According to HSE06 hybrid DFT, scheelite-type BaWO4 (I41/a) has a calculated E_g of 6.3 eV.
According to GW (G0W0 from r²SCAN), Ti2N2S (Cmc21) (-1% uniaxial strain along [001]) (remark: doubtful: the step to a band edge, which was taken from another method's bands, may not hold here) has a calculated E_g of 2.7 eV.
At the WC level, V4InAlC2 (#187) shows a calculated E_g of 0.0 eV.
According to HSE06 hybrid DFT, Sr2YScAu4Zn4 (#12) has a calculated E_g of 0.0 eV.
At the DFT-LDA level, TaMoNiAl (#216) (+1.5% uniaxial strain along [001], other dimensions held) shows a calculated E_g of 0.0 eV.
At the rev-vdW-DF2 level, Ni2CuTi5 (#44) shows a calculated E_g of 0.0 eV.
At the HSE06 hybrid DFT level, Cu2CrS4 (#121) shows a calculated E_g of 1.2 eV.
According to HSE06 hybrid DFT, CdGa4Sb4Se (#160) (-1.6% biaxial strain in the (0001) plane) has a calculated E_g of 0.8 eV.
According to HSE06 hybrid DFT, Mg4RuCu3 (#123) has a calculated E_g of 0.0 eV.
At the MVS level, niobium trisulfide-I (#2) (+4.5% shear strain between [100] and [010]) shows a calculated E_g of 0.6 eV. Experiment gives unstrained NbS3 (P-1) a band gap of 1.0 eV (photoconduction edge).
At the r²SCAN0 level, MnBeSe2 (P-4m2) (spins up-up-down) shows a calculated E_g of 3.5 eV.
According to r2SCAN meta-GGA, rhombohedral Ba2BiSbO6 (+0.5% biaxial strain in the (0001) plane) has a calculated E_g of 2.3 eV.
At the DFT-LDA level, cerium nitride (#225) shows a calculated E_g of 0.0 eV. In the lab, it shows a band gap of 0 eV (a metal, no gap).
According to DSH, YLuH2O2S2 (#6) (+2.4% biaxial strain in the (001) plane, other dimensions held) has a calculated E_g of 4.6 eV.
At the PBEsol+DMFT level, Ti2VSe6 (#12) (on the lattice of Mo2VSe6) shows a calculated E_g of 0.0 eV.
According to PBEsol+DMFT, Sc2TaMn (#44) has a calculated E_g of 0.0 eV.
According to DFT (PBEsol), MnSbS2Br (#12) (-3% biaxial strain in the (001) plane, other dimensions held) has a calculated E_g of 0.0 eV.
At the rev-vdW-DF2 level, HfZrNb2N4 (P3m1) (on the lattice of HfZrRu2N4) shows a calculated E_g of 0.0 eV.
According to DSH, C2As2F12N2Te4 (#14) (at 4 GPa) has a calculated E_g of 2.7 eV.
At the HSE06 hybrid DFT level, chrome carbide (#63) (+1.2% uniaxial strain along [010]) shows a calculated E_g of 0.0 eV. Measurements on unstrained Cr3C2 (Pnma) find a band gap of 0 eV (metallic, no gap).
According to HSE06 hybrid DFT, Ag3TaSSe3 (R3m) has a calculated E_g of 2.5 eV.
According to r2SCAN meta-GGA, Mg3Cd2ZnTe6 (#115) (+1.5% uniaxial strain along [001], other dimensions held) has a calculated E_g of 1.9 eV.
According to r²SCAN+D3(BJ), HfZr2S3Te3 (#8) (-1.2% biaxial strain in the (001) plane) has a calculated E_g of 0.0 eV.
At the r2SCAN meta-GGA level, NaMg5 (#191) shows a calculated E_g of 0.0 eV.